Calculated properties

Formula	Space group	System	Theory	Remark	Result	expt.
In₃Sb₃SeTe₈	Cm	ε_biax = +0.8% in the (001) plane	PET-OMat-S+D3(BJ) (machine-learned potential)	-	volume per atom 30.1 A^3/atom	-
MgCd₂O₃	P-3m1	ε_biax = -1% in the (0001) plane	DFT (PBEsol)	-	strain energy per atom 1.882 meV per atom; average in-plane stress (tensile positive) -2.439 GPa	-
Cd4SSe2Te	Pm	-1% biaxial strain in the (001) plane	DFT-LDA	-	strain energy per atom 1.307 meV per atom; average in-plane stress (tensile positive) -0.743 GPa	-
ordered Cs₃P₀.₅As₀.₅	P-6m2	-	PET-OMat-S (machine-learned potential)	-	ΔEf -0.21 eV per atom	-
ZnSiN₂	R3m	ε_biax = +3% in the (10-10) plane	PET-OMAD-S (machine-learned potential)	-	strain energy per atom 19.09 meV per atom; average in-plane stress (tensile positive) 9.187 GPa	-
BiTaSe₄	Cm	ε_biax = +1% in the (100) plane	PBE+D3(BJ)	-	volume per atom 25.3 A^3/atom	-
PdNiAg2	Pmmm	+0.8% biaxial strain in the (010) plane	DFT (PBEsol)	doubtful	density of electronic states g(E) within roughly 0.2 eV on either side of the Fermi level 0.985 states/eV per atom; spin polarization near the Fermi level -57.90 %	-
α-MnTe	P6₃/mmc	-	DFT (PBE)	-	length of lattice vector a 4.100 angstrom; lattice constant c 6.446 angstrom; volumetric mass density 6.461 g/cm3; average nearest-neighbour interatomic distance 2.864 angstrom	a = 4.155, c = 6.711 Å (diffraction), density 6 g/cm³ (hexagonal, 298 K)
AgAlSeS	I2₁2₁2₁	-	DFT-LDA	-	electron effective mass m* 0.16 m0	-
Mn₂PtGa	Pmmm	-	MACE-MPA-0 (machine-learned potential)	-	volume per atom 14.3 A^3/atom	-
FeO	Fm-3m	started as rocksalt	DFT (PBE)	-	density of electronic states g(E) within roughly 0.2 eV on either side of the Fermi level 0.635 states/eV per atom; mean Fermi speed 3.187 10⁵ m/s; spin polarization near the Fermi level -96.00 %; largest atomic spin magnetic moment 3.585 Bohr magnetons	ordered moment 4.03 μB (for Fe, for the composition Fe₀.₉₉O, at 8 K, by neutron diffraction, on a powder)
ordered Ga₀.₅Al₀.₅As	R3m	ε_biax = -2.4% in the (0001) plane	DFT (PBEsol)	-	lowest ω_opt(Γ) (< 0 if imaginary) 52.72 cm^-1	-
MnFeAl12	Amm2	-	DFT (PBE)	-	volume per atom 15.2 A^3/atom	-
NaAg₂Br₂I	P3m1	biaxially strained by +3% in the (11-20) plane, cell otherwise fixed	DFT (PBE)	-	calculated E_gap 1.49 eV	-
TiFeO₃	R3c	uniaxial strain ∥ [0001]: +0.8%	DFT (PBE)	-	strain averaged over the two transverse directions -0.269 %	-
ZrS2	-	sheet, +4% uniaxial strain along a shortest lattice vector, other dimensions held	r2SCAN meta-GGA	-	electron affinity 5.15 eV	-
ordered Ga₀.₂₅In₀.₇₅N	P-43m	-	DFT-LDA	-	ΔEf -0.32 eV per atom	-
Ta2TiVO8	Imm2	-	PW91	-	density of electronic states g(E) within roughly 0.4 eV on either side of the Fermi level 0.373 states/eV per atom; spin polarization near the Fermi level 80.02 %; largest atomic spin magnetic moment 1.874 Bohr magnetons	-
Te-I	-	-2.25% strain along the [11-20] axis, no transverse cell relaxation	DFT (PBE)	-	strain energy per atom 2.092 meV per atom; uniaxial normal stress (compression negative) -0.884 GPa	-
wurtzite SnC	P63mc	-	optB88-vdW	-	calculated min. direct gap 0.644 eV	-
LiLaTiO₄	P4/nmm	ε_biax = -1.5% in the (001) plane	PET-OMAD-S (machine-learned potential)	doubtful: it relaxed to a cell whose proportions differ from the given one's by over 8%	strain energy per atom 4.507 meV per atom; average in-plane stress (tensile positive) -3.943 GPa	-
HfSSe	P3m1	-	PBE0	-	calculated E_gap 2.08 eV	-
SO₆I₂	C2/c	sheared by +1.5% between the [010] and [100] axes	PBE+D3(BJ)	-	strain energy per atom 0.461 meV per atom; shear stress 0.591 GPa	-
HfZrTi₂N₄	Pmm2	-	DFT (PBEsol)	-	length of lattice vector a 3.037 angstrom; b lattice parameter 5.241 angstrom; lattice constant c 5.262 angstrom; volumetric mass density 8.358 g/cm3; average nearest-neighbour interatomic distance 2.166 angstrom	-
Co₄Cu₃Al₇	P3m1	-	r2SCAN meta-GGA	-	magnetic moment per atom 0.31 Bohr magnetons per atom	-
ordered Sn₀.₅Ge₀.₅Se	-	atomically thin sheet, biaxial in-plane strain ε = +2%	revTPSS	doubtful	electron affinity 3.63 eV	-
ThAu₂	P6/mmm	under 6 GPa pressure	SevenNet-0 (machine-learned potential)	-	lowest ω_opt(Γ) (< 0 if imaginary) 45.38 cm^-1	-
ordered Hf₀.₅Zr₀.₅C	P4/mmm	-	PET-OMat-S (machine-learned potential)	-	volume per atom 12.8 A^3/atom	-
rock-salt LaSb	Fm-3m	-2% biaxial strain in the (001) plane	DFT (PBE)	-	volume per atom 33.8 A^3/atom	unstrained LaSb (Fm-3m): volume 34.17 Å³/atom (diffraction)
cubic perovskite CaTiO₃	-	-	DFT-LDA	-	bulk modulus B 206 GPa	CaTiO3 (Pnma): bulk modulus 176 GPa
AgFeTi₂F₁₁	C2/m	-	r2SCAN meta-GGA	-	largest atomic spin magnetic moment 3.790 Bohr magnetons	-
L10 CoPt	P4/mmm	spins alternating (100) planes	DFT (PBEsol)	-	density of electronic states g(E) within roughly 0.4 eV on either side of the Fermi level 1.596 states/eV per atom; largest atomic spin magnetic moment 1.785 Bohr magnetons	CoPt (P4/mmm): ordered moment 1.7 μB (for Co, on a powder)